Calculated properties

Compound; Space group; Case; Method; Result; measured
Lu4Cu3ZnSn4; P-43m; -; r2SCAN; phonon-limited resistivity at 300 K 18.5 μΩ cm; -
Li6SnGeSb6Te14; R3; -; r2SCAN; "shear modulus 18 GPa; Young's modulus 43 GPa"; -
UCrC2; Pnma; -; r2SCAN; formation energy -0.21 eV per atom; -
Y2PtIn8; P4/mmm; -; r2SCAN; formation energy -0.54 eV per atom; -
OsGe2; C2/m; -; r2SCAN; formation energy -0.06 eV per atom; -
In4AsP3; Pmn21; -; r²SCAN+rVV10; "lattice thermal conductivity along a at 300 K by the Boltzmann equation in r2SCAN 37.07 W/(m K); lattice thermal conductivity along b at 300 K by the Boltzmann equation in r2SCAN 38.59 W/(m K); lattice thermal conductivity along c at 300 K by the Boltzmann equation in r2SCAN 34.71 W/(m K); free path beyond which half of the heat is carried at 300 K by the Boltzmann equation in r2SCAN 877.8 nm; mean lattice thermal conductivity with one isotope of each element at 300 K by the Boltzmann equation in r2SCAN 36.92 W/(m K); share of the heat-carrying phonons' scattering that is by four-phonon collisions at 300 K by the Boltzmann equation in r2SCAN 27.1 %"; -
Cd3InGa2As3S3; Pmm2; carriers: holes; HSE06; "hole mass in HSE06, in the lightest direction 0.10 mₑ; assured density-of-states mass of the holes in HSE06 0.78 mₑ; complexity factor of the holes in HSE06 5.0; assured complexity factor of the holes in HSE06 5.0; least vertical distance from the holes' band to the next, near its edge, in HSE06 0.39 eV"; -
NaAgGaAlO4; Pc; -; r²SCAN+rVV10; magnetic moment 0.00 μB per atom; -
CuPdO2; Pmmm; temperature: 300; Boltzmann equation in PET-MAD, on a structure that the potential relaxed and DFT didn't; "share of the lattice thermal conductivity that is tunnelling between modes at 300 K by the Boltzmann equation in a learned potential 0.00 %; share of the heat-carrying phonons' scattering that is by four-phonon collisions at 300 K by the Boltzmann equation in a learned potential 10.0 %; free path beyond which half of the heat is carried at 300 K by the Boltzmann equation in a learned potential 66.8 nm; lattice thermal conductivity along a at 300 K by the Boltzmann equation in a learned potential 54.76 W/(m K); lattice thermal conductivity along b at 300 K by the Boltzmann equation in a learned potential 30.82 W/(m K); lattice thermal conductivity along c at 300 K by the Boltzmann equation in a learned potential 34.27 W/(m K)"; -
Zn2Ge3O8; P4332; -; r2SCAN; bulk modulus 163 GPa; -
Al2SiO5; Imm2; -; DD-r²SCANH; excess of the least direct gap over the band gap by DD-r2SCANH 0.00 eV; -
Rb2Sn2O3; I213; -; r2SCAN; "density 4.66 g/cm³; energy above competing phases -62 meV/atom; cohesive energy 3.93 eV/atom"; -
Zn2Mo3O8; P63mc; (10-10) surface; r2SCAN; work function 4.10 eV; Zn2Mo3O8 (P63mc): work function 4.6 eV (n-type, polycrystalline film, UPS)
Ac3Os; R-3; -; r2SCAN; volume 42.2 Å³ per atom; -
TaNi2Pt; Pmn21; -; r2SCAN; "density 15.46 g/cm³; energy above competing phases -17 meV/atom; cohesive energy 6.24 eV/atom; states at Fermi level 0.44 per eV per atom"; -
Co3GeSi5; Cmce; -; r2SCAN; "density 5.66 g/cm³; energy above competing phases 55 meV/atom; cohesive energy 4.91 eV/atom; states at Fermi level 0.30 per eV per atom"; -
YMoN2 (102) surface; Pnma; -; r2SCAN; surface energy 2.03 J/m²; -
Sr3TiNb4O15; Pc; -; r²SCAN+rVV10; "shear modulus 63 GPa; Young's modulus 163 GPa"; -
MgZnTe2; P3m1; -; r²SCAN+rVV10; calculated band gap 1.84 eV; -
MgBe2O3; Imm2; temperature: 300; HSE06; lattice thermal conductivity along c at 300 K by the Boltzmann equation in HSE06 39.31 W/(m K); -
TaAs; P-6m2; -; r²SCAN, from the optical spectrum; plasma energy of the free electrons 1.92 eV; -
KAl2GeAs; P-3m1; -; r²SCAN+rVV10; volume 24.1 Å³ per atom; -
Lu2Cu6In3GaO12; P-31m; temperature: 300, grain: 50; r²SCAN+U; "lattice thermal conductivity in its best direction at 300 K by the Boltzmann equation in r2SCAN+U 10.00 W/(m K); mean lattice thermal conductivity with one isotope of each element at 300 K by the Boltzmann equation in r2SCAN+U 9.63 W/(m K); share of the heat-carrying phonons' scattering that is by four-phonon collisions at 300 K by the Boltzmann equation in r2SCAN+U 15.2 %; free path beyond which half of the heat is carried at 300 K by the Boltzmann equation in r2SCAN+U 100.5 nm; lattice thermal conductivity along a at 300 K by the Boltzmann equation in r2SCAN+U 10.00 W/(m K); lattice thermal conductivity along b at 300 K by the Boltzmann equation in r2SCAN+U 10.00 W/(m K)"; -
BeAl2O4 (01-12) surface; R-3; -; r2SCAN; surface energy 1.67 J/m²; -
Hf3Ti; P-6m2; -; r2SCAN; magnetic moment 0.00 μB per atom; -
PtTe; P63mc; -; PBEsol; resistivity at 300 K of a square wire 8 nm wide, with spin-orbit coupling 30.5 μΩ cm; -
MoS2; P63/mmc; -; a model fitted to full electron-phonon transport (PBEsol, on bands fitted to HSE06's); best power factor with holes, as a mean over directions, by a model fitted to full matrix elements 25 μW/(cm K²); -
Co3NiSi8; Pm-3m; -; r2SCAN; redness a* less yellowness b* 9.0; -
BaCaAg4; P6/mmm; spin-orbit: if heavy; r²SCAN with the coupling to phonons; Sommerfeld coefficient γ in r2SCAN, with any correction for spin-orbit coupling 5.29 mJ/(mol K²); -
Pb4PoTe3; Pm-3m; -; r²SCAN+rVV10; "lowest optical vibration 19 cm⁻¹; highest vibration at Γ, with the longitudinal shift 112 cm⁻¹"; -
NaHoF4; P-1; -; r²SCAN0; formation energy -4.07 eV per atom; NaHoF4 (alloy, P-6): formation enthalpy -3.987 eV/atom (298 K, oxide melt solution calorimetry)
TlAl3As4; I-42m; -; r²SCAN+rVV10; formation energy -0.42 eV per atom; -